Calculated properties

Compound & Space group & Case & Theory & Remark & top zone-centre optical mode [cm⁻¹] & lab value \\
\hline
wurtzite CdTe & P63mc & - & Stillinger-Weber (force field) & without LO-TO splitting & 204 & CdTe (F-43m): highest zone-centre phonon 141 cm⁻¹ (Raman scattering) \\
trigonal ZnBeSe$_{2}$ & P3m1 & +3% shear strain between [1-100] and [0001] & DFT-PBEsol & without LO-TO splitting & 507 & - \\
monoclinic Hg$_{6}$S$_{3}$Se$_{2}$Te & Cm & - & Stillinger-Weber (force field) & without LO-TO splitting & 337 & - \\
tetragonal Cd$_{2}$K$_{5}$As$_{3}$ & I4/mmm & - & PET-OMat-S (machine-learned potential) & without LO-TO splitting & 155 & - \\
trigonal Co$_{8}$AlMo$_{2}$Ti & P3m1 & - & SevenNet-l3i5 (machine-learned potential) & without LO-TO splitting & 403 & - \\
cubic GaNi$_{3}$ & Pm$\bar{3}$m & - & DFT-r2SCAN & without LO-TO splitting & 289 & - \\
Cd3ZnS3Se & R3m & +1.6% biaxial strain in the (10-10) plane & PET-OMat-S+D3(BJ) (machine-learned potential) & without LO-TO splitting & 282 & - \\
rocksalt PbS & - & - & DFT-r2SCAN & without LO-TO splitting & 47 & highest zone-centre phonon 65 cm⁻¹ (at 300 K) \\
Al2InGa3N3As3 & P31m & - & MACE-MPA-0 (machine-learned potential) & without LO-TO splitting & 476 & - \\
L10 PtPd & P4/mmm & - & rVV10 & without LO-TO splitting & 195 & - \\
chalcopyrite CuGaTe2 & I-42d & +0.8% biaxial strain in the (001) plane & PET-OMAD-S (machine-learned potential) & without LO-TO splitting & 200 & - \\
spinel Sc$_{2}$ZnO$_{4}$ & - & - & DFT-PBEsol & without LO-TO splitting & 620 & - \\
C40 CrSi$_{2}$ & - & -2.25% biaxial strain in the (0001) plane & DFT-PBEsol & without LO-TO splitting & 502 & unstrained CrSi2 (P6422): highest zone-centre phonon 456 cm⁻¹ (single crystal, 295 K, circularly polarised Raman) \\
cubic CoMo$_{2}$ & Fm$\bar{3}$m & - & PET-OMat-S (machine-learned potential) & without LO-TO splitting & 177 & - \\
CsCl-type CsI & Pm$\bar{3}$m & - & DFT-PBE & without LO-TO splitting & 47 & highest zone-centre phonon 63.71 cm⁻¹ (measured phonon dispersion) \\
rhombohedral MoNb$_{2}$Ta$_{2}$C$_{5}$ & R$\bar{3}$m & - & PET-MAD-S 1.6 (machine-learned potential) & without LO-TO splitting & 605 & - \\